DFT results

According to PBEsol, rock salt magnesium sulfide in Fm-3m (+0.75% biaxial strain in the (111) plane) has an orientationally averaged effective hole mass (harmonic average) of 0.484 mₑ, a strain-induced change in total energy of 1.008 meV atom⁻¹ and a mean in-plane normal stress in the tension-positive convention of 1.240 GPa.
According to RPBE, RbI in Fm-3m (on the lattice of KI) has an average electron effective mass of 0.34 mₑ. Experiment gives unstrained RbI (Fm-3m) an electron mass of 0.365 mₑ (the bare band mass, the polaron's being 0.72).
At the PBEsol level, AlKSTe in Pmm2 shows an atomic volume of 32 Å³/atom.
At the HSEsol level, AlRuLa2O6 in P4/mmm shows a highest spin moment of any atom of 0.759 μ_B.
According to PBE, PZT 50/50 (Pb2ZrTiO6) in R3m has an atomic volume of 14 Å³/atom.
At the r²SCAN level, Tl3AsSe3 in R3m (remark: doubtful) shows a distance from thallium to the furthest atom in its first coordination sphere of 4.021 Å.
According to r²SCAN, Au3NaSe2 in P-3m1 has an atomic volume of 27 Å³/atom.
According to LDA, VTaO4 in P-421m (no spin) has a density of electronic states g(E) within roughly 0.4 eV on either side of the Fermi level of 0.732 states/eV per atom.
At the PET-OMat-S (machine-learned potential) level, AlGa2In3P6 in C2 (on the lattice of In3Ga2AlAs6) (remark: without LO-TO splitting) shows a highest optical phonon frequency at Γ of 328 cm-1.
At the PBE level, wurtzite aluminum arsenide in P63mc shows a mass per unit volume of 3.593 g/cc, a mean NN distance of 2.480 Å, a lattice constant a of 4.045 Å, a unit-cell parameter c of 6.646 Å and a mean bond length between the As site and its 4 nearest neighbours of 2.482 Å. As measured, AlAs (zincblende, F-43m) has a density of 3.76 g/cm³.
At the r²SCAN level, CdCr2P2O10 in Fddd shows a total magnetic moment per atom of 0.3 μB/atom.
At the PBE+D3(BJ) level, InCuI4 in R-3m (+1.5% biaxial strain in the (0001) plane) shows a strain perpendicular to the (0001) plane of -1.415 %.
At the LDA level, Sc3GaO6 in R3 (on the lattice of In3GaO6) shows a computed band gap E_g of 3.9 eV.
At the PET-MAD-S 1.6 (machine-learned potential) level, Cd3PAs in Cmme (remark: without LO-TO splitting) shows a highest optical phonon frequency at Γ of 260 cm-1.
At the LDA level, GaInN2 in P-4m2 (-0.5% biaxial strain in the (001) plane) shows an atomic volume of 13 Å³/atom.
According to PET-MAD-S 1.6+D3(BJ) (machine-learned potential), CsNa2CuTe2 in P4mm (remark: without LO-TO splitting) has a highest optical phonon frequency at Γ of 224 cm-1.